Computed values

| Formula | Symmetry | Method | Result | measured |
|---|---|---|---|---|
| BaNpO3 | No. 221 | SevenNet-l3i5 (machine-learned potential) | shear modulus (Hill average) 49.23 GPa; Young's modulus (Hill average) 129.8 GPa; elastic constant C11 196.2 GPa; elastic constant C12 80.44 GPa; elastic constant C44 44.17 GPa; Poisson's ratio (Hill average) 0.318 | - |
| Eu2Pt6Si | C2/m | PET-OMat-S (machine-learned potential) | shear modulus (Hill average) 47.22 GPa; Young's modulus (Hill average) 127.3 GPa; Poisson's ratio (Hill average) 0.348; longitudinal speed of sound in a polycrystal 3.687 km/s; transverse speed of sound in a polycrystal 1.779 km/s; elastic Debye temperature 224.8 K | - |
| LuNiZn4 | No. 216 | PET-OMat-S (machine-learned potential) | shear modulus (Hill average) 16.29 GPa; Young's modulus (Hill average) 46.20 GPa; elastic constant C11 111.7 GPa; elastic constant C12 85.04 GPa; elastic constant C44 18.64 GPa; Poisson's ratio (Hill average) 0.418 | - |
| NiCu6 | No. 148 | PET-OMat-S (machine-learned potential) | shear modulus (Hill average) 56.01 GPa; Young's modulus (Hill average) 149.7 GPa; elastic constant C11 248.1 GPa; elastic constant C12 114.8 GPa; elastic constant C13 96.12 GPa; elastic constant C33 265.1 GPa | - |
| Co2Pd3Fe4 | No. 12 | PET-OMat-S (machine-learned potential) | shear modulus (Hill average) 40.28 GPa; Young's modulus (Hill average) 110.2 GPa; Poisson's ratio (Hill average) 0.367; longitudinal speed of sound in a polycrystal 4.537 km/s; transverse speed of sound in a polycrystal 2.076 km/s; elastic Debye temperature 296.0 K | - |
| SrCaPd2In4Si2 | C2 | PET-OMAD-S (machine-learned potential) | shear modulus (Hill average) 30.19 GPa; Young's modulus (Hill average) 78.88 GPa; Poisson's ratio (Hill average) 0.306; longitudinal speed of sound in a polycrystal 4.061 km/s; transverse speed of sound in a polycrystal 2.146 km/s; elastic Debye temperature 256.1 K | - |
| TaFeGa5 | No. 123 | PET-OMat-S (machine-learned potential) | shear modulus (Hill average) 54.36 GPa; Young's modulus (Hill average) 141.0 GPa; elastic constant C11 179.7 GPa; elastic constant C12 71.44 GPa; elastic constant C13 85.03 GPa; elastic constant C33 202.9 GPa | - |
| Co3Ni7 | No. 38 | EAM (force field) | shear modulus (Hill average) 91.38 GPa; Young's modulus (Hill average) 236.9 GPa; Poisson's ratio (Hill average) 0.296; longitudinal speed of sound in a polycrystal 6.133 km/s; transverse speed of sound in a polycrystal 3.298 km/s; elastic Debye temperature 484.1 K | - |
| LaCdPO | No. 166 | MACE-MPA-0 (machine-learned potential) | shear modulus (Hill average) 40.24 GPa; Young's modulus (Hill average) 105.6 GPa; elastic constant C11 141.2 GPa; elastic constant C12 70.90 GPa; elastic constant C13 64.90 GPa; elastic constant C33 159.3 GPa | - |
| Sr2RuZrO6 | P4/mmm | SevenNet-l3i5 (machine-learned potential) | shear modulus (Hill average) 79.68 GPa; Young's modulus (Hill average) 205.2 GPa; elastic constant C11 328.1 GPa; elastic constant C12 94.03 GPa; elastic constant C13 78.09 GPa; elastic constant C33 296.3 GPa | - |
| B1 tantalum monocarbide | - | PET-MAD-S 1.6 (machine-learned potential) | shear modulus (Hill average) 140.9 GPa; Young's modulus (Hill average) 357.1 GPa; elastic constant C11 619.8 GPa; elastic constant C12 73.62 GPa; elastic constant C44 87.42 GPa; Poisson's ratio (Hill average) 0.267 | shear modulus 220 GPa (B1, 300 K), Young's modulus 487 GPa (nanoindentation), C11 595 GPa (B1, single crystal, ultrasonics), C12 150 GPa (B1, single crystal, neutron data), C44 153 GPa (B1, single crystal, ultrasonics), Poisson's ratio 0.24 (face centered cubic) |
| Ba3La6CoRu2 | No. 162 | MACE-MPA-0 (machine-learned potential) | shear modulus (Hill average) 9.40 GPa; Young's modulus (Hill average) 24.77 GPa; elastic constant C11 44.73 GPa; elastic constant C12 22.18 GPa; elastic constant C13 13.14 GPa; elastic constant C33 27.31 GPa | - |